First-principles data

With r2SCAN+rVV10, we obtain for the sodium indium gallium telluride Na2InGaTe4 in I-4 a calculated energy band gap of 1.9 eV.

With hybrid DFT (HSE06), we obtain for the strontium magnesium silicide SrMgSi in Pnma a calculated energy band gap of 0.3 eV.

With hybrid DFT (HSE06), we obtain for BiCa4SbO in I4mm a calculated energy band gap of 1.5 eV.

With r2SCAN+rVV10, we obtain for the calcium zinc fluoride CaZnF4 in C2/c a calculated energy band gap of 5.8 eV.

With hybrid DFT (HSE06), we obtain for kyawthuite (bismuth antimonate) a calculated energy band gap of 4.3 eV.

Calculations on ordered ZrI1.5Cl0.5 in Cm with DFT (r2SCAN) yield a calculated energy band gap of 0.5 eV.

Calculations on HgV2O6 in C2/m with G0W0 with spin-orbit coupling yield a calculated energy band gap of 3.4 eV.

With DD-r2SCANH with spin-orbit coupling, we obtain for the potassium lanthanum selenide KLaSe2 in P6_3/mmc a calculated energy band gap of 3.6 eV.

With hybrid DFT (HSE06), we obtain for α-uranyl oxide in P-3m1 a calculated energy band gap of 3.0 eV. Experimentally, UO3 (P-3m1) has a band gap of 2.26 eV (film, UV-vis spectroscopy).

Calculations on CaI2·H2O in Imm2 with hybrid DFT (HSE06) yield a calculated energy band gap of 4.2 eV.

Calculations on ScRu2NbTe2 in P-4m2 with hybrid DFT (HSE06) yield a calculated energy band gap of 1.0 eV.

Calculations on the cesium cadmium bismuth antimonide Cs2Cd2BiSb in Pmm2 with hybrid DFT (HSE06) yield a calculated energy band gap of 0.1 eV.

Calculations on Bi2YLi3Se2S4 in P-3m1 with G0W0 with spin-orbit coupling yield a calculated energy band gap of 1.5 eV.

With DFT (r2SCAN), we obtain for the nickel copper indium germanide Ni4CuInGe in P4/mmm a calculated energy band gap of 0.0 eV.

Calculations on LaNbO4 in Cmc21 with DD-r2SCANH with spin-orbit coupling yield a calculated energy band gap of 5.1 eV. When LaNbO4 (monoclinic fergusonite, C2/c) is measured, the band gap is 4.35 eV (powder, UV-vis diffuse reflectance).

With r2SCAN+rVV10, we obtain for LuHCl in P4/nmm a calculated energy band gap of 0.0 eV.

Calculations on Li3ClF6 in Cm with hybrid DFT (HSE06) yield a calculated energy band gap of 5.8 eV.

With hybrid DFT (HSE06), we obtain for KAlO2 (potassium metaaluminate) in Ima2 a calculated energy band gap of 5.6 eV.

Calculations on Sc2Ba3O5S in P4/mmm with DFT (r2SCAN) yield a calculated energy band gap of 3.2 eV.

Calculations on cubic perovskite caesium calcium fluoride in Pm-3m with hybrid DFT (HSE06) yield a calculated energy band gap of 9.2 eV.

With r2SCAN+rVV10, we obtain for the barium lead sulfide BaPbS2 in Pm a calculated energy band gap of 1.4 eV.

With r2SCAN+U, we obtain for the lithium molybdenum oxide Li3MoO4 in Pc a calculated energy band gap of 1.3 eV.

With DD-r2SCANH with spin-orbit coupling, we obtain for GaAl4As5 in Imm2 a calculated energy band gap of 2.2 eV.

Calculations on the strontium calcium tin sulfide Sr3Ca2SnS6 in C2/m with hybrid DFT (HSE06) yield a calculated energy band gap of 2.7 eV.